Simulation summary

NbZrTi2Si4 (space group Pm, monoclinic) by MACE-MPA-0 (machine-learned potential) => shear modulus (VRH average) 91.83 GPa, E_Hill 230.3 GPa, ν_H 0.254, longitudinal wave velocity of the polycrystalline aggregate 7.338 km s⁻¹, polycrystalline shear wave velocity 4.215 km s⁻¹, θ_D from the mean sound velocity 556.0 K
MgZnO2 (space group Cm, monoclinic), uniaxially strained by -0.75% along [100] by rigid-ion Morse (force field) => strain-induced change in total energy 0.166 meV per atom, axial stress under uniaxial loading (tensile positive) -0.601 GPa
GaAlNP (space group Pmm2), -1% biaxial strain in the (001) plane by PBE (remark: doubtful) => electronic DOS in a window of about ±0.2 eV centered on the Fermi energy 0.049 states/eV per atom
ZnCl2 (space group P42/mnm) by PBE (remark: without LO-TO splitting) => ω_max(Γ) 285 cm⁻¹
Ta3Nb3CN2 (space group P3m1, trigonal), biaxially strained by -2.25% in the (0001) plane, cell otherwise fixed by MACE-MPA-0 (machine-learned potential) => strain-induced change in total energy 27.89 meV per atom, mean in-plane stress (negative in compression) -15.92 GPa
cadmium orthosilicate (Cd2SiO4) (space group I-42d, tetragonal) by r2SCAN => calculated electronic band gap 2.12 eV
PtFe3 (space group P4/mmm, tetragonal), lattice parameters set to MnFe3 values by revPBE => electronic DOS in a window of about ±0.2 eV centered on the Fermi energy 1.172 states/eV per atom, mean Fermi speed 2.382 10⁵ m/s, spin polarization near the Fermi level -25.34 %, maximum atom-resolved spin moment 2.524 μ_B; vs experiment: unstrained PtFe3 (Pm-3m): ordered moment = 2.7 μB (for Fe)
K2LiVS4 (space group Fddd), +2% biaxial strain in the (001) plane by LDA => electron effective mass m* 1.42 m0
β-Sn3N4 (space group P63/m) by PBE => mean atomic volume 17.4 Å³/atom
Pb4SnSeTe4 (space group P4mm, tetragonal) by MACE-MPA-0 (machine-learned potential) (remark: doubtful: it includes the strain energy of another functional's geometry) => formation energy per atom -0.23 eV/atom
IrCo2Si6 (space group P-3m1, trigonal) by PBEsol => calculated electronic band gap 0.00 eV
Ga3AlP3Sb (space group P3m1), +3% biaxial strain in the (10-10) plane by PBEsol => strain-induced change in total energy 17.13 meV per atom, mean in-plane stress (negative in compression) 4.179 GPa
In7AlP8 (space group P-42m, tetragonal) by PBE+D3(BJ) => m_h* (harmonic average over directions) 0.177 m0
Li8ZrO6 (space group R-3, rhombohedral) by PBE => calculated smallest direct gap 5.140 eV
FeCo3 (space group P-6m2, hexagonal) by WC => net magnetic moment μ 1.85 Bohr magnetons per atom
WTi3O8 (space group C222, orthorhombic) by SevenNet-0 (machine-learned potential) => mean atomic volume 12.3 Å³/atom
fcc nickel by r2SCAN => net magnetic moment μ 0.75 Bohr magnetons per atom; vs experiment: saturation moment per atom = 0.6 μB (fcc)
Sc2GaN3 (space group P-3m1), +2.4% biaxial strain in the (0001) plane by r2SCAN => m_h* (harmonic average over directions) 0.638 m0, strain-induced change in total energy 19.14 meV per atom, mean in-plane stress (negative in compression) 11.46 GPa
Bi2RuFeO6 (space group C2/m), at 3 GPa by PET-OMat-S (machine-learned potential) => mean atomic volume 12.6 Å³/atom
Cd4SbB3O10 (space group Cm, monoclinic) by PBE+D3 => formation energy per atom -1.69 eV/atom
magnesium metagermanate (MgGeO3) (space group C2/m, monoclinic), uniaxially strained by +1.5% along [100] by PBE => lattice parameter along the a axis 13.07 angstrom, b 3.057 angstrom, lattice parameter c 5.827 angstrom, theoretical density 4.218 g cm⁻³, mean nearest-neighbour distance 1.820 angstrom, shortest bond length from Ge to its first coordination sphere 1.733 angstrom; vs experiment: unstrained MgGeO3 (ilmenite, R-3): density = 4.97 g/cm³
CoNi3Ge2Si2 (space group Pm, monoclinic), uniaxially strained by +1.5% along [001] by r2SCAN => d_max from Co to its first coordination shell 2.843 angstrom
HfZr3N4 (space group R-3m, rhombohedral) by PBEsol => electronic DOS in a window of about ±0.2 eV centered on the Fermi energy 0.316 states/eV per atom
CoNiZnSn (space group P4mm) by PBE => formation energy per atom 0.01 eV/atom
Na3LiBr4 (space group P-43m, cubic) by PBEsol (remark: doubtful) => m_h* (harmonic average over directions) 1.767 m0
1T-stannic selenide (space group P-3m1, trigonal) by r²SCAN+rVV10 => mean atomic volume 26.3 Å³/atom; vs experiment: volume = 25.73 Å³/atom (diffraction)
Pb4Te3Se (space group Pm-3m, cubic), +2% strain along [110], no Poisson relaxation by PBEsol => strain-induced change in total energy 2.959 meV per atom, axial stress under uniaxial loading (tensile positive) 1.551 GPa
sodium yttrium sulfide (NaYS2) (space group R-3m, rhombohedral) by PBE => mean atomic volume 22.9 Å³/atom; vs experiment: volume = 22.49 Å³/atom (302 K, diffraction)
zirconium disulphide (ZrS2) (space group Pca21, orthorhombic), uniaxially strained by +0.75% along [100] by PET-OMAD-S (machine-learned potential) => mean atomic volume 19.5 Å³/atom
zinc telluride (ZnTe) (space group P6422, hexagonal) by SevenNet-0 (machine-learned potential) => shear modulus (VRH average) 14.08 GPa, E_Hill 38.37 GPa, ν_H 0.363, longitudinal wave velocity of the polycrystalline aggregate 3.299 km s⁻¹, polycrystalline shear wave velocity 1.531 km s⁻¹, θ_D from the mean sound velocity 171.8 K; vs experiment: ZnTe (F-43m): shear modulus = 23.4 GPa, Young's modulus = 61 GPa (literature aggregate value), Poisson's ratio = 0.3, longitudinal speed of sound = 3.8 km/s (298 K); ZnTe (cubic, F-43m): Debye temperature = 225 K (single crystal)
NdPt3 (space group Pm-3m, cubic) by r2SCAN => net magnetic moment μ 0.72 Bohr magnetons per atom
Ba2SeS (space group P4/mmm, tetragonal) by MACE-MPA-0+D3(BJ) (machine-learned potential) (remark: without LO-TO splitting) => ω_max(Γ) 149 cm⁻¹